AMSET without the carriers' screening of phonons (r²SCAN's bands fitted to HSE06's, with spin-orbit coupling) predicts that orthorhombic CaLu$_{2}$O$_{4}$ (calcium lutetium oxide) [Pnma, #62] has a μ$_{n}$ at 900 K from AMSET of 2 cm² V⁻¹ s⁻¹, a (S²σ)_max (n-type, T = 900 K, AMSET) of 1.8 μW/(cm K²), an AMSET-predicted Seebeck coefficient α at 900 K for 10¹⁹ cm⁻³ electron doping of -393 uV/K, a peak n-type ZT at 900 K with an assumed lattice thermal conductivity of 0.14, an electron mobility μ$_{e}$ at 900 K along the second-highest-mobility axis (AMSET) of 2 cm² V⁻¹ s⁻¹ and a polar optical phonon scattering rate of electrons in the pure crystal at 900 K of 852.3 per ps.
r²SCAN gives an orthorhombic intermetallic ScCoSn(2 1 0) slab [Pnma, #62] a WF of 3.91 eV.
HSE06 with spin-orbit coupling gives CsAgGeF6 [P312] a computed electronic band gap of 4.95 eV.
r²SCAN, from the optical spectrum gives orthorhombic intermetallic Nd$_{2}$Hg$_{5}$ [Ibam, #72] a Drude plasma energy ħω_p of 3.02 eV.
r²SCAN+rVV10 predicts that orthorhombic RbNaTa$_{2}$O$_{6}$ (rubidium sodium tantalum oxide) [Amm2, #38] has an average volume per atom of 12.6 Å^3/atom.
AMSET without the carriers' screening of phonons (r²SCAN's bands fitted to HSE06's, with spin-orbit coupling) predicts that tetragonal In$_{2}$SiTe [I$\bar{4}$2d, #122] has a μ$_{h}$ (AMSET, 900 K) of 44 cm² V⁻¹ s⁻¹, a maximum p-type power factor at 900 K from AMSET of 32.1 μW/(cm K²), a S (AMSET, p = 10¹⁹ cm⁻³, T = 900 K) of 411 uV/K, a peak p-type ZT at 900 K with an assumed lattice thermal conductivity of 1.29, a hole drift mobility along the second-best axis at T = 900 K from AMSET of 46 cm² V⁻¹ s⁻¹ and a 1/τ$_{POP}$ (holes, pure crystal, 900 K) of 73.1 per ps.
MPB, on r²SCAN+rVV10 with the gap of HSE06 gives tetragonal Cu$_{2}$GaBS$_{4}$ [I$\bar{4}$, #82] a smallest centre-to-centre separation of a waveguide pair at λ = 1550 nm of 1482 nm.
r²SCAN+rVV10 predicts that cubic Ga$_{4}$GeS$_{4}$ [Pa$\bar{3}$, #205] has an average volume per atom of 20.8 Å^3/atom.
r²SCAN predicts that orthorhombic intermetallic Ti$_{3}$Re [Immm, #71] has a density of 8.45 g/cm³, a decomposition energy (negative if stable) of -20 meV per atom, an atomisation energy per atom of 5.67 eV/atom and a D(E$_{F}$) of 0.95 per eV per atom.
linear response in r²SCAN gives Sc4TiN5 [I4/m] an electron-phonon coupling constant λ of 0.34.
HSE06 predicts that cubic Cd$_{6}$PdO$_{8}$ (cadmium palladium oxide) [Fm$\bar{3}$m, #225] has a computed electronic band gap of 1.52 eV.
r²SCAN predicts that trigonal BaSr$_{2}$O$_{3}$ (barium strontium oxide) [P$\bar{3}$m1, #164] has a phonon thermal conductivity κ$_{ph}$ in the direction where it is highest, from the Boltzmann equation with r2SCAN at 300 K of 4.23 W m⁻¹ K⁻¹.
DD-r²SCANH with spin-orbit coupling predicts that orthorhombic Sr$_{2}$OI$_{2}$ [Ibam, #72] has an E$_{g}$^dir − E$_{g}$ (DD-r2SCANH) of 0.22 eV.
r²SCAN+rVV10 gives monoclinic CuNb$_{2}$Te$_{4}$ (copper niobium telluride) [Pm, #6] a computed electronic band gap of 0.00 eV.
r²SCAN predicts that orthorhombic Hf$_{3}$SnC (hafnium tin carbide) [Cmcm, #63] has a ρ$_{0λ}$ of 17.1 10⁻¹⁶ Ω m², a resistivity–mean free path product along the most favorable axis of 10.1 10⁻¹⁶ Ω m², a ρ$_{0λ}$ along the worst transport axis of 34.3 10⁻¹⁶ Ω m² and a spin polarization of the current (negative for minority spin) of 0.00 %.
r²SCAN gives Zn2Sn2Sb3As [C2] a ΔE$_{f}$ of -0.14 eV/atom.
r²SCAN predicts that the (3 1 $\bar{1}$) surface of monoclinic Zr$_{4}$N$_{3}$ (zirconium nitride) [C2/m, #12] has a γ$_{surf}$ of 1.62 J m⁻².
r²SCAN+rVV10, with independent particles predicts that CaNb6Sn6 [P6/mmm] has a film extinction coefficient at 365 nm of 2.32 and a thin-film refractive index (n) at λ = 365 nm of 2.91.
r²SCAN+rVV10 gives orthorhombic Ge$_{2}$S$_{3}$ [Pnma, #62] an average volume per atom of 20.7 Å^3/atom.
r²SCAN+rVV10 gives NaCl-type BaPo an average volume per atom of 45.6 Å^3/atom.
HSE06, on the structure from r²SCAN+U, of the electrons alone, at long wavelengths predicts that Zn3MnFe8O16 [P-4m2] has a birefringence magnitude of 0.012 and an index of refraction (n) of 2.213.
HSE06 with spin-orbit coupling where it matters, at 300 K gives monoclinic AgZnGaSe$_{3}$ (silver zinc gallium selenide) [Cm, #8] a HSE06 electron DOS mass of 0.13 m₀.
r²SCAN+U gives Mg5ZnO6 [C2/m] an average volume per atom of 9.4 Å^3/atom.
DD-r²SCANH with spin-orbit coupling gives TaVO5 [P212121] a computed electronic band gap of 4.54 eV.
G0W0 from r²SCAN gives trigonal Pb$_{2}$Bi$_{2}$Te$_{5}$ (lead bismuth telluride) [P$\bar{3}$m1, #164] a reduction in band dispersion at E$_{F}$ by G₀W₀ corrections to r²SCAN of -7 %, an occupied band width W$_{occ}$ (G0W0 starting from r²SCAN) of 5.86 eV and a quasiparticle renormalization factor Z at E$_{F}$ from G₀W₀ on top of r²SCAN of 0.736.
r²SCAN predicts that hexagonal CsLuS$_{2}$ (cesium lutetium sulfide) [P6$_{3}$/mmc, #194] has an average volume per atom of 27.8 Å^3/atom.
r²SCANh predicts that stoiberite (Cu$_{5}$V$_{2}$O$_{10}$) has an average volume per atom of 11.6 Å^3/atom. Experimentally, Cu5V2O10 (P21/c) has a volume of 11.50 Å³/atom (diffraction).
rev-vdW-DF2 predicts that trigonal Sc$_{3}$Ti$_{2}$N$_{4}$ (scandium titanium nitride) [P$\bar{3}$m1, #164] has a density of 4.51 g/cm³, a decomposition energy (negative if stable) of 94 meV per atom and a D(E$_{F}$) of 0.57 per eV per atom.
r²SCAN predicts that hexagonal intermetallic ErRhIn [P$\bar{6}$2m, #189] has an average volume per atom of 20.6 Å^3/atom. Experimentally, it has a volume of 20.59 Å³/atom (diffraction).
PBEsol predicts that CaGe2O5 [P-1] (temperature: 300, grain: 20) has a PBEsol phonon thermal conductivity in the c direction at 300 K from the Boltzmann transport equation of 6.20 W m⁻¹ K⁻¹.
r²SCAN predicts that HfN [P-6m2] has a site magnetic moment (max.) of 0.09 μB, a spontaneous magnetization of 0.00 T, an abs(P(E$_{F}$)) of 0.00 % and an energy change from FM to the most stable non-FM ordering of -17 meV per magnetic atom.
r²SCAN, for the best-conducting or the mean polarisation gives orthorhombic intermetallic Sc$_{3}$Pt$_{4}$In [Pmma, #51] (remark: above a zero of ε1 at 2.47 eV that is too damped to count) an energy of the first plasmon for the polarisation of highest conductivity or averaged over polarisations of 11.98 eV.